First-principles data

formula & symmetry & case & expt. & functional & remark & result \\
\hline
Ta$_{2}$VC$_{3}$ & - & slab cut parallel to the (001) plane, about 14 Å thick ({110} on the underlying cubic axes), with Mo for the outermost Ta & - & optB88-vdW & - & vacuum work function 4.65 eV \\
TiN & - & neutral hydrogen at an interstitial site, 32-atom cell & - & WC & - & average DOS within approximately ±0.4 eV of the Fermi level 0.410 states/eV per atom \\
TaNbC & - & (11-20) film, about 9 Å thick, with V for the outermost Ta & - & DFT-r2SCAN & - & magnetization M 0.19 μB/atom \\
Al$_{3}$N$_{2}$As & Imm2, No. 44 & (100) slab, 6.6 Å film & - & PBE+D3(BJ) & - & CBM depth below vacuum 3.40 eV \\
CoNiB & Fmmm, No. 69 & - & - & SevenNet-l3i5 (machine-learned potential) & - & G$_{VRH}$ 95.88 GPa; isotropic Young's modulus in the Voigt–Reuss–Hill (VRH) scheme 254.4 GPa \\
AuAg & R$\bar{3}$m, No. 166 & (11$\bar{2}$0) slab, 8.6 Å film & - & vdW-DF & - & E$_{surf}$ 0.96 J/m² \\
Sn$_{2}$Si$_{3}$Ge$_{5}$ & Cm, No. 8 & neutral germanium vacancy defect (site 2 of 3), 30-atom cell, from the pure elements & - & r²SCAN+rVV10 & - & formation enthalpy 2.39 eV \\
AuGe2 & Fm-3m & - & - & MS2 & - & average DOS within approximately ±0.2 eV of the Fermi level 0.506 states/eV per atom; ⟨v$_{F}$⟩ 8.779 10⁵ m/s \\
Heusler MnRh$_{2}$Ge & - & (110) slab, 6.4 Å film & - & DFT-r2SCAN & - & magnetization M 1.19 μB/atom \\
Ga$_{3}$Al$_{2}$Sb$_{5}$ & R3m, No. 160 & - & - & DFT (LDA) & doubtful: it includes the strain energy of another functional's geometry & heat of formation -0.14 eV atom⁻¹ \\
TiSi$_{5}$C$_{6}$ & P3m1, No. 156 & boron dopant on a carbon site (site 1 of 6), 16.7% B & - & DFT-r2SCAN & - & cell spin magnetic moment 1 Bohr magnetons; largest local magnetic moment (spin contribution) 0.475 Bohr magnetons \\
K$_{2}$Sn$_{2}$AsSb & P3m1, No. 156 & (11$\bar{2}$0) slab, 4.3 Å film & - & PBE0@PBE & - & theoretical electronic band gap 1.86 eV \\
trigonal Se & - & neutral vacancy, 27-atom cell, from the pure elements & - & DFT-PBEsol & doubtful & formation enthalpy 1.21 eV \\
In$_{2}$O$_{3}$ & C2/c, No. 15 & (001) slab, 7.9 Å film & - & DFT-PBEsol & - & E$_{surf}$ 0.88 J/m² \\
MoP & P3m1, No. 156 & tellurium dopant on a phosphorus site, under -0.8% of biaxial strain in the (0001) plane, 1 in 18 & - & DFT-PBE & - & substitution energy E$_{sub}$ 3.32 eV \\
NiO & Fm-3m & (001) surface, 4.1 Å film & - & LDA+U & not the ground state & largest local magnetic moment (spin contribution) 1.758 Bohr magnetons \\
HfZr$_{2}$TiS$_{6}$O$_{2}$ & C2, No. 5 & - & - & WC & - & CBM effective mass 0.38 mₑ \\
GeSiO$_{4}$ & P2$_{1}$, No. 4 & - & - & RPBE & - & theoretical smallest direct gap 4.114 eV \\
Zn5Se2Te3 & Cm & In substituting for Zn (site 1 of 5), 1 in 15 & - & PET-MAD-S 1.6 (machine-learned potential) & - & substitution energy E$_{sub}$ 0.60 eV \\
MgHgZnS3 & P3m1 & (11-20) surface, 4.0 Å film & - & HSE06@PBE & - & theoretical smallest direct gap 3.852 eV \\
Sb2SSeTe & - & neutral Se-on-Sb antisite defect (Se_{Sb}) (next to 3 S and 3 Se) in a sheet, 35-atom cell & - & DFT-PBE & doubtful & valence band maximum below the vacuum level 5.32 eV \\
SnSi$_{5}$C$_{6}$ & P3m1, No. 156 & - & - & GFN1-xTB (tight binding) & - & theoretical width of the largest electronic gap close to E$_{F}$ 1.977 eV; theoretical energy of the lowest unoccupied state relative to the highest occupied state 1.977 eV \\
WMoS$_{4}$ & Pm, No. 6 & isolated sheet, 1 layer & WMoS4 (alloy, P63/mmc): optical gap = 1.87 eV (1 layer, reflectance contrast at room temperature) & HSE06@PBE & - & theoretical electronic band gap 2.37 eV \\
NiCuAl3 & P3m1 & Co substituting for Ni, 25% Co & - & DFT-PBE & - & average DOS within approximately ±0.4 eV of the Fermi level 0.241 states/eV per atom \\